At the r2SCAN+rVV10 level, tetragonal Hf5NbRu4 (space group P4/mmm) shows a V/N of 17.3 Å^3/atom.
At the r2SCAN+SOC level, tetragonal Ca2PtAu (space group P4/mmm) shows a V/N of 22.0 Å^3/atom.
At the r2SCAN meta-GGA level, monoclinic Cd4Se3Te (space group Cm) shows a V/N of 30.4 Å^3/atom.
At the PET-OMat-S (machine-learned potential) level, Sc2ZrN2 (space group R-3m) shows a V/N of 14.6 Å^3/atom.
At the DFT (PBEsol) level, trigonal La3Al5SnO14 (space group P321) shows a V/N of 12.6 Å^3/atom.
According to DFT (PBEsol), Sc10SnSiSe8 (space group P4/m) has a V/N of 20.2 Å^3/atom.
According to SG4, hexagonal Sr3PdAl3Ge2 (space group P-62m) has a V/N of 22.4 Å^3/atom.
At the r2SCAN meta-GGA level, hexagonal YCr6Ge6 (space group P6/mmm) shows a V/N of 14.2 Å^3/atom.
According to MACE-MPA-0 (machine-learned potential), monoclinic K2AgAuSeS (space group Cm) has a V/N of 27.6 Å^3/atom.
According to r2SCAN meta-GGA, Ba2SrAg12 (space group Fmmm) has a V/N of 24.4 Å^3/atom.
According to PET-OMat-S (machine-learned potential), monoclinic AuBS2 (space group P2_1) has a V/N of 18.4 Å^3/atom.
When GaAs (F-43m) is measured, the volume is 22.59 Å³/atom (diffraction). At the DFT-LDA level, wurtzite gallium(III) arsenide (space group P6_3mc) shows a V/N of 22.3 Å^3/atom.
As measured, SrRuO3 (Pnma) has a volume of 12.08 Å³/atom (diffraction). At the r2SCAN meta-GGA level, hexagonal SRO (space group P6_3/mmc) shows a V/N of 12.7 Å^3/atom.
At the MACE-MPA-0 (machine-learned potential) level, orthorhombic GdSn2 (space group Cmcm) shows a V/N of 27.1 Å^3/atom.
At the HSE06 hybrid DFT level, tetragonal CsBaTeF (space group P4/nmm) shows a V/N of 34.5 Å^3/atom.
According to SevenNet-0 (machine-learned potential), orthorhombic Ba2SrLaRuZnO8 (space group Amm2) has a V/N of 15.3 Å^3/atom.
According to rev-vdW-DF2, triclinic SiAsS (space group P-1) has a V/N of 22.9 Å^3/atom.
According to DFT (PBEsol), orthorhombic ZrVNb6 (space group Amm2) has a V/N of 17.4 Å^3/atom.
At the r2SCAN meta-GGA level, orthorhombic Ce2Ru2Al (space group Cmce) shows a V/N of 20.5 Å^3/atom.
According to r2SCAN meta-GGA, monoclinic Pt5S4 (space group P2_1/c) has a V/N of 16.9 Å^3/atom.
According to r2SCAN meta-GGA, tetragonal CaHfV2O8 (space group I-4m2) has a V/N of 12.5 Å^3/atom.
According to DFT (PBEsol), Cd4ZnS5 (space group Imm2) has a V/N of 23.6 Å^3/atom.
According to r2SCAN meta-GGA, RuCo2Pt2Al5 (space group Amm2) has a V/N of 12.9 Å^3/atom.
At the PET-OMAD-S (machine-learned potential) level, tetragonal ScZrZn2 (space group P4/mmm) shows a V/N of 17.8 Å^3/atom.